| compound | space group | case | method | remark | ionization energy [eV] | lab value |
|---|---|---|---|---|---|---|
| Mo1 S4 Se2 W2 | #8 | two-dimensional (2D) nanosheet, 2 layers | LDA | doubtful | 5.49 | - |
| ordered In0.5Al0.5As0.5Sb0.5(11-20) surface | #160 | 4.4 Å film | PBE | - | 5.15 | - |
| N2 O1 Si2(010) surface | #36 | 11.0 Å film | PBEsol | - | 6.62 | - |
| SnSb2Te4 | R-3m | sheet, 2 layers | LDA | - | 4.78 | - |
| ordered GaP0.4As0.6(100) surface | #44 | 3.9 Å film | PBEsol | - | 5.35 | - |
| NaI | Fm-3m | (110) surface, 11.3 Å film | r²SCAN | - | 5.82 | NaI (Fm-3m): ionisation energy 7.3 eV (photoemission threshold) |
| Cd1 O4 Pb3 | #99 | two-dimensional (2D) nanosheet, 2 layers | rev-vdW-DF2 | doubtful | 4.20 | - |
| Al1 Cl1 O1 | #59 | two-dimensional (2D) nanosheet, 2 layers | HSE06@PBE | - | 8.89 | - |
| Hf1 O2(100) surface | #137 | 7.1 Å film | vdW-DF-cx | - | 5.73 | - |
| baddeleyite TiO2(001) surface | - | 9.9 Å film | PBE | - | 7.74 | TiO2 (P42/mnm): ionisation energy 7.36 eV (single crystal, (001) face, photoelectron spectroscopy) |
| CuPt-ordered Ga0.5Al0.5As(11-20) surface | - | 18.0 Å film | PW91 | - | 5.03 | - |
| ordered W0.5Mo0.5Se2 | #6 | two-dimensional (2D) nanosheet, 2 layers | HSE06@PBE | doubtful | 5.18 | - |